Computed values

We ran PBE+D3 on B3 ZnO and found that its volume is 12.2 Å³ per atom. Measurements on ZnO (P63mc) find a volume of 11.80 Å³/atom (diffraction).